First-principles data

Q: What does DFT (LDA) give for Mo2O2ICl7 (P1, triclinic) (at 1 GPa)?
A: The electron effective mass is 1.28 m_e.

Task: estimate the HSE06+D3 result for C10H4N4S4 (P21/c) (at 6 GPa).
Answer: a-axis lattice constant 5.391 Å, unit-cell parameter b 5.566 Å, c-axis length 15.68 Å, ρ_calc 2.219 g/cc, mean nearest-neighbour distance 1.299 Å and shortest C–neighbor distance in the first coordination shell 1.075 Å
In experiments on C10H4N4S4 (P21/c), a = 5.814, b = 5.81, c = 17.366 Å (single crystal, 291 K, single-crystal X-ray diffraction, on the paper's own axes).

Task: estimate the DFT-PBEsol result for V3Fe4 (I4/mmm, tetragonal) (remark: doubtful).
Answer: atomic volume 12 Å^3/atom

Q: What does CAM-B3LYP give for ZnInPTe (R3m)?
A: The calculated direct gap Eg,dir is 3.789 eV.

Q: What does GLLB-SC give for PbZn3SSe3 (P3m1) (on the lattice of PbCd3SSe3)?
A: The calculated electronic band gap is 1.9 eV.

Q: What does DFT-PBEsol give for Hf2TiVO8 (C2/m)?
A: The atomic volume is 11 Å^3/atom.

Task: estimate the rVV10 result for C8H7SbTe2 (P21, monoclinic).
Answer: atomic volume 14 Å^3/atom

Task: estimate the r2SCAN+D3(BJ) result for C5N4 (R3c) (remark: doubtful).
Answer: electron effective mass 2.24 m_e

Q: What does hybrid DFT (HSE06) give for Cs2CdSnTeSe3 (Cmc21, orthorhombic)?
A: The atomic volume is 36 Å^3/atom.

Task: estimate the SevenNet-l3i5 (machine-learned potential) result for V2Ru (P-3m1, trigonal).
Answer: lowest ω_opt(Γ) (< 0 if imaginary) 50.94 cm-1

Q: What does HISS give for Bi3S4 (R-3m, rhombohedral) (+0.8% biaxial strain in the (0001) plane)?
A: The calculated electronic band gap is 0.0 eV.

Task: estimate the hybrid DFT (HSE06) result for MnFe2PtNi4 (P4/mmm, tetragonal).
Answer: calculated electronic band gap 0.0 eV

Q: What does DFT-PBEsol give for BaPdGa6 (P4/mmm) (+1% biaxial strain in the (001) plane) (remark: doubtful)?
A: The near-Fermi-level density of states (DOS, window half-width ≈ 0.2 eV) is 0.355 states/eV per atom.

Task: estimate the r2SCAN+D3(BJ)-ATM result for AgAl2S4 (P-42m, tetragonal) (+0.5% biaxial strain in the (001) plane).
Answer: calculated electronic band gap 0.0 eV

Q: What does DFT (LDA) give for CrBiS2 (C2/m, monoclinic)?
A: The calculated electronic band gap is 0.0 eV.

Task: estimate the DFT (LDA) result for ordered Hg0.4Zn0.6S (R3m, rhombohedral) (-2% uniaxial strain along [1-100]).
Answer: calculated electronic band gap 0.4 eV

Q: What does Tersoff (force field) give for ordered Si0.125Ge0.875 (P-4m2, tetragonal) (at 1.5 GPa)?
A: The atomic volume is 22 Å^3/atom.

Q: What does M08-HX give for C6H4FNO2 (P-1, triclinic) (at 1.5 GPa)?
A: The calculated direct gap Eg,dir is 7.445 eV.

Q: What does LDA+SOC give for SiTe2 (P63/mmc)?
A: The atomic volume is 25 Å^3/atom.

Q: What does WC give for Cs5AgAs2 (R-3m)?
A: The electron effective mass is 0.20 m_e.

Q: What does SevenNet-0 (machine-learned potential) give for CaYB2S6 (R-3, rhombohedral)?
A: The E_form is -1.1 eV/atom.

Task: estimate the DFT (r2SCAN) result for EuGe3 (P63/mmc).
Answer: calculated electronic band gap 0.0 eV

Task: estimate the hybrid DFT (HSE06) result for VPO5 (P42/mbc).
Answer: electron effective mass 2.77 m_e

Task: estimate the optB88-vdW result for Mo3Ir (P3m1, trigonal) (on the lattice of Ru3Ir).
Answer: near-Fermi-level density of states (DOS, window half-width ≈ 0.4 eV) 0.970 states/eV per atom